Computed values

Q: What does r²SCAN give for thallium monoselenide (TlSe) in Fm-3m?
A: The average volume per atom is 27.2 Å³/atom.
Experimentally, TlSe (I4/mcm) has a volume of 28.02 Å³/atom (diffraction).

Q: What does r2SCAN+rVV10 give for LiWO3(OH)·H2O in P1?
A: The average volume per atom is 9.4 Å³/atom.

Q: What does r2SCAN+D4 give for tungsten oxytetrabromide (WOBr4) in I4?
A: The average volume per atom is 26.9 Å³/atom.

Q: What does r2SCAN+rVV10 give for K2 Li1 P1 in Cmcm?
A: The average volume per atom is 28.0 Å³/atom.